First-principles data

- AlNi$_2$ (space group Cmc2$_1$, no. 36), under 2.5 GPa pressure: optB86b-vdW volume 11.6 Å³ per atom
- Zn$_2$BeCaS$_4$ (space group P3m1, no. 156): r2SCAN meta-GGA volume 20.7 Å³ per atom
- dialuminum trisulfide (space group C2/m, no. 12): DFT (PBEsol) volume 18.6 Å³ per atom
- Ga$_5$N$_3$O$_3$ (space group Pmm2, no. 25): DFT-LDA volume 12.0 Å³ per atom
- W$_2$C$_3$ (space group P6$_3$/mmc, no. 194): r2SCAN+D3(BJ) volume 9.6 Å³ per atom
- MnNaSb (space group P4/nmm, no. 129): B3LYP volume 27.8 Å³ per atom
- α-quartz silicon(IV) oxide: Vashishta (force field) volume 12.6 Å³ per atom; vs experiment: volume 12.56 Å³/atom (diffraction)
- MoP2 (space group C2/m), +3% biaxial strain in the (001) plane: WC volume 15.1 Å³ per atom
- Zn$_2$AuY$_3$ (space group P$\bar{3}$m1, no. 164): DFT-LDA volume 21.3 Å³ per atom
- Mn$_3$Ge (space group P6$_3$/mmc, no. 194): HSE06 hybrid DFT (remark: doubtful) volume 16.5 Å³ per atom
- ordered In$_{0.5}$Al$_{0.5}$P$_{0.25}$Sb$_{0.25}$As$_{0.5}$ (space group Pm, no. 6): MS1 volume 26.6 Å³ per atom
- GaZnLa (space group Ima2, no. 46): DFT (PBEsol) volume 21.6 Å³ per atom